Computed values

Formula, Space group, System, Method, Remark, Result, experiment
PtRuP, No. 216, -, DFT-PBEsol, -, average DOS within approximately ±0.2 eV of the Fermi level 0.336 states/eV per atom; average band velocity magnitude at EF 8.611 10⁵ m/s; Voigt–Reuss–Hill shear modulus 98.42 GPa; Hill-averaged Young's modulus 262.6 GPa; elastic constant C11 533.6 GPa; elastic constant C12 128.9 GPa, -
YInSc₂N₄, No. 160, -, mTASK, doubtful, hole effective mass (harmonic mean over directions) 0.419 m_0, -
Zn2Si2P2SbAs, C2, -, SCAN, doubtful: it includes the strain energy of another functional's geometry, formation energy from the elements -0.19 eV/atom, -
NiCo4Pd, P2/m, -, DFT-PBEsol, -, magnetic moment 1.27 μB/atom, -
Ga₂Se₂Te, No. 71, -, DFT (LDA), -, lowest zone-center optical phonon frequency (negative if imaginary) -98.22 cm^-1, -
rock salt BaO, -, at a pressure of 4 GPa, DFT-PBEsol, -, "orientationally averaged electronic relative permittivity εr,∞ 4.323; zero-frequency electronic refractive index (directional average) 2.079; birefringence n∥ − n⊥ relative to the optic axis 0.000", "BaO (Fm-3m) at ambient pressure: electronic permittivity 3.83, refractive index 1.98 (at 589 nm, made by fusion)"
V₂NiCo₃Si₆, No. 42, -, DFT-PBEsol, -, formation energy from the elements -0.54 eV/atom, -
Ni₃Mo, No. 47, -, hybrid DFT (HSE06), -, average DOS within approximately ±0.2 eV of the Fermi level 0.539 states/eV per atom; average band velocity magnitude at EF 4.932 10⁵ m/s, -
2H-SiC, No. 186, +1.6% uniaxial deformation along [11̄00], DFT-PBEsol, -, cell volume per atom 10.5 Å^3/atom, unstrained SiC (P63mc): volume 10.34 Å³/atom (diffraction)
Zn₂PdLa, No. 160, -, DFT-PBEsol, without LO-TO splitting, maximum zone-center phonon frequency (no LO-TO splitting) 204 cm^-1, -
beta-WB, -, +2.4% uniaxial deformation along [010], r²SCAN+rVV10, -, theoretical band-gap energy 0.00 eV, "unstrained WB (β, orthorhombic Bf CrB-type, Cmcm): band gap 0 eV (metallic, no gap)"
Sn₅PbTe₆, No. 12, -, SG4, -, formation energy from the elements -0.31 eV/atom, -
HgCd₂S₃, No. 186, -, hybrid DFT (HSE06), -, theoretical band-gap energy 1.41 eV, -
Zn₂MgO₃, No. 139, biaxially strained by +1.6% in the (001) plane, PET-MAD-S 1.6 (machine-learned potential), -, cell volume per atom 9.7 Å^3/atom, -
K₃BP₂, No. 15, -, DFT-PBEsol, -, cell volume per atom 28.1 Å^3/atom, volume 29.20 Å³/atom (diffraction)
ZnMgCdSSe₂, No. 9, +0.75% uniaxial deformation along [010], DFT (r2SCAN), -, strain-induced change in total energy 0.252 meV per atom; uniaxial normal stress (compression negative) 0.433 GPa, -
Y3Ru2Au, P4/mmm, +3% uniaxial strain along [100], r²SCAN+rVV10, -, average DOS within approximately ±0.2 eV of the Fermi level 0.486 states/eV per atom; uniaxial normal stress (compression negative) 3.686 GPa, -
La₂I₅Br, No. 38, -, HSE06+D3(BJ), -, formation energy from the elements -2.19 eV/atom, -
Al₃Ir₂, No. 164, -, r²SCAN+rVV10, -, average DOS within approximately ±0.2 eV of the Fermi level 0.498 states/eV per atom, -
NiPdIn₂, No. 123, -, DFT (LDA), -, average DOS within approximately ±0.2 eV of the Fermi level 0.387 states/eV per atom; average band velocity magnitude at EF 8.080 10⁵ m/s, -
HgMg₃O₄, No. 47, -, DFT (LDA), -, cell volume per atom 10.5 Å^3/atom, -
AlHf₄SiC₂, No. 187, lattice fixed to that of Ti₄AlSiC₂, hybrid DFT (HSE06), -, theoretical band-gap energy 0.00 eV, -
PbSn₄GeSi₂, No. 8, -, DFT-PBEsol, -, formation energy from the elements 0.17 eV/atom, -
Cu₂TaAg, No. 187, -, DFT-PBEsol, -, cell volume per atom 14.6 Å^3/atom, -